First-principles data

Crystal	Space group	System	Functional	Remark	Result	experiment
Mo3ReS8	P-6m2, No. 187	at 1.5 gigapascals	PBE+D3(BJ)	-	volume 17 Å^3/atom	-
δ-tungsten carbide	-	-	PBE	-	volume 11 Å^3/atom	volume = 10.38 Å³/atom (diffraction)
Ga4PAs2Sb	Pm	-	PBEsol	-	enthalpy of formation -0.2 eV atom⁻¹	-
PbHgSe2	P3m1, No. 156	-	PBEsol	-	calculated band gap 0.3 eV	-
Mg3STe2	I-4m2	-	MACE-MPA-0 (machine-learned potential)	-	G_Hill 14.77 GPa; E_VRH 39.69 GPa; elastic tensor component C11 68.99 GPa; elastic tensor component C12 23.69 GPa; elastic tensor component C13 35.20 GPa; elastic tensor component C33 54.94 GPa	-
cadmium chromate (CdCrO4)	I4_1/amd, No. 141	-	HSE06	-	calculated band gap 3.5 eV	-
Janus SnSSe	P3m1	-1% biaxial strain in the (0001) plane	HSE06	-	calculated minimum direct band gap 2.024 eV	-
Ta2O5	Pmmn	+2.25% biaxial strain in the (001) plane	HSE06	doubtful: it includes the strain energy of another functional's geometry	strain energy Es 24.24 meV per atom	-
kesterite CZTSe	I-4, No. 82	+3% (100) biaxial strain	PBEsol	-	strain energy Es 8.202 meV per atom; mean in-plane stress σ∥ (positive = tensile) 1.948 GPa	-
LuScTa2O8	P2, No. 3	biaxially strained by -2.25% in the (001) plane, cell otherwise fixed	PBE	-	strain energy Es 15.05 meV per atom; mean in-plane stress σ∥ (positive = tensile) -9.128 GPa	-
WSiC2	P6_3mc, No. 186	-	SevenNet-0 (machine-learned potential)	without LO-TO splitting	highest optical phonon frequency at Γ 786 cm^-1	-
TaVO5	Cmcm, No. 63	at 6 gigapascals	PET-OMAD-S (machine-learned potential)	-	volume 15 Å^3/atom	TaVO5 (Pnma) at ambient pressure: volume = 16.19 Å³/atom (diffraction)
LaAsP2	C2/m	-	PBEsol	-	calculated band gap 0.0 eV	-
indium fluoride (InF3)	P-3m1, No. 164	at 12 gigapascals	HSE06@PBE	-	calculated band gap 6.0 eV	InF3 (R-3c) at ambient pressure: band gap = 8.2 eV
Y2TaNbO8	C2	-2.4% biaxial strain in the (010) plane	SevenNet-l3i5 (machine-learned potential)	-	volume 12 Å^3/atom	-
Rb2BaMgP2O8	P-3m1	-	TPSS	doubtful: it includes the strain energy of another functional's geometry	enthalpy of formation -2.5 eV atom⁻¹	-
ordered AlSe0.5S0.5	P3m1, No. 156	biaxially strained by +1.6% in the (0001) plane, cell otherwise fixed	GLLB-SC	-	calculated minimum direct band gap 3.536 eV	-
Sr2RuNbO6	P4/mmm, No. 123	-3% (001) biaxial strain	PBE	-	lattice parameter along the a axis 3.911 angstrom; unit-cell edge length c 8.098 angstrom; density 6.236 g/cm3; mean NN distance 2.106 angstrom; minimum first-shell distance around Ru 1.956 angstrom; longest Ru bond length in the first coordination shell 2.063 angstrom	-
Hg3NiO4	P6_3mc, No. 186	-	r2SCAN	-	net magnetization 0.0 μB/atom	-
IrCoNiAl3	P3m1	-	r2SCAN	-	D(E) averaged from about 0.2 eV below to about 0.2 eV above EF 0.271 states/eV per atom; spin polarization around the Fermi energy 53.73 %; largest on-site spin moment 1.115 Bohr magnetons	-
HfTi4S3Se7	P3m1, No. 156	+1.2% (0001) biaxial strain	PBEsol	doubtful	D(E) averaged from about 0.4 eV below to about 0.4 eV above EF 0.263 states/eV per atom	-
Zr3HfO8	P4/mmm	at 3 GPa	r2SCAN+SOC	-	electron band mass 0.90 m₀	-
BaSrHfSnO6	Pmmm, No. 47	-0.8% axial strain in the [010] direction	r2SCAN+SOC	-	electron band mass 0.37 m₀	-
CSi9	I-4, No. 82	-	PET-OMat-S (machine-learned potential)	-	enthalpy of formation 0.1 eV atom⁻¹	-